First-principles data

PBE+D3(BJ) run on trigonal AlBP2 (P-3m1), at 2 GPa finished: mean atomic volume = 13.9 A^3/atom
PBEsol run on trigonal AlW (P3m1) finished: density of states within about 0.2 eV of the Fermi energy = 0.694 states/eV per atom
SevenNet-0+D3(BJ) (machine-learned potential) run on tetragonal CuAgBr2 (P-4m2) finished: mean atomic volume = 25.6 A^3/atom
PBEsol run on Pb2HfNbO6 (P4/mmm) finished: ρ_calc = 9.601 g/cm^3, mean NN distance = 2.194 Å, unit cell dimension a = 4.071 Å, c-axis lattice parameter = 8.158 Å, average distance from the Nb site to its 6 nearest neighbors = 2.026 Å
r2SCAN+rVV10 run on AgAl3 (Cmmm) finished: density of states within about 0.2 eV of the Fermi energy = 0.335 states/eV per atom
PBEsol run on rhombohedral LaAlO3 (R-3c), +1% biaxial strain in the (11-20) plane finished: unit cell dimension a = 5.383 Å, c-axis lattice parameter = 13.18 Å, ρ_calc = 6.504 g/cm^3, mean NN distance = 2.022 Å, shortest Al nearest-neighbour distance = 1.903 Å, first-shell Al bond distance (max.) = 1.911 Å; vs measured: unstrained LaAlO3 (perovskite, R-3c): density 6.532 g/cm³ (from unit-cell volume); unstrained LaAlO3 (rhombohedral perovskite, R-3c): a = 3.791 Å (pseudocubic cell)
MACE-MPA-0 (machine-learned potential) run on monoclinic Cu2GaAlO4 (C2/m) finished: formation enthalpy = -1.82 eV/atom
PET-OMat-S (machine-learned potential) run on trigonal SrAs2O6 (P-31m) finished: mean atomic volume = 13.0 A^3/atom
GW (G0W0 from PBE) run on orthorhombic GaAl3As4 (Amm2) finished: calculated direct band gap = 1.893 eV; vs measured: Ga0.25Al0.75As (alloy, F-43m): smallest direct gap 2.42 eV (300 K, Schottky barrier photoresponse)
rSCAN run on rhombohedral CaHgFe4O8 (R3m) (remark: doubtful: it includes the strain energy of another functional's geometry) finished: formation enthalpy = -1.62 eV/atom
GFN1-xTB (tight binding) run on C (Fd-3m), +1% biaxial strain in the (110) plane finished: mean atomic volume = 5.7 A^3/atom; vs measured: unstrained C (Fd-3m): volume 5.67 Å³/atom (diffraction)
PET-MAD-S 1.6 (machine-learned potential) run on orthorhombic CdZnSeTe (Pmm2), -1% biaxial strain in the (001) plane finished: strain-induced change in total energy = 0.944 meV/atom, average in-plane stress (σ_xx + σ_yy)/2 (tensile > 0) = -0.543 GPa
PBEsol run on orthorhombic SnS (Pnma), +1% uniaxial strain along [001] finished: lowest zone-centre optic mode frequency (negative when imaginary) = 36.55 cm-1
PBEsol run on MgCd3Zn4O8 (P3m1), -2% biaxial strain in the (0001) plane (remark: doubtful: the gap is so narrow that the bands may be inverted) finished: CBM effective mass = 0.08 m_0
PBEsol run on brownmillerite Ba2In2O5 finished: mean atomic volume = 16.9 A^3/atom; vs measured: volume 16.97 Å³/atom (diffraction)
PBE+U run on monoclinic FeZn3Ge2O8 (P21/c) finished: largest local magnetic moment (spin contribution) = 3.750 μ_B
PBEsol run on YInO3 (R32) finished: formation enthalpy = -2.59 eV/atom
SevenNet-0 (machine-learned potential) run on cubic NbNiSi (F-43m), -0.75% biaxial strain in the (111) plane finished: strain-induced change in total energy = 0.506 meV/atom, average in-plane stress (σ_xx + σ_yy)/2 (tensile > 0) = -0.678 GPa
MACE-MPA-0 (machine-learned potential) run on monoclinic Pt3Pd5Ge8 (Pm) (remark: without LO-TO splitting) finished: highest optical phonon frequency at Γ = 215 cm-1
LDA run on hexagonal NiTe (P63/mmc), on the lattice of TiTe (remark: doubtful) finished: density of states within about 0.2 eV of the Fermi energy = 1.025 states/eV per atom, mean Fermi velocity ⟨v_F⟩ = 3.320 10⁵ m/s
rev-vdW-DF2 run on trigonal Y2Ge2Te5 (P-3m1) finished: formation enthalpy = -0.79 eV/atom
PET-OMat-S (machine-learned potential) run on trigonal PtNi3Cu2Al4 (P3m1), +0.5% biaxial strain in the (10-10) plane finished: mean atomic volume = 14.1 A^3/atom
PBE run on PbSrZr2O6 (Cm) finished: mean atomic volume = 14.9 A^3/atom
PBE+U run on rhombohedral CaFe2Al2O7 (R-3c) finished: largest local magnetic moment (spin contribution) = 4.210 μ_B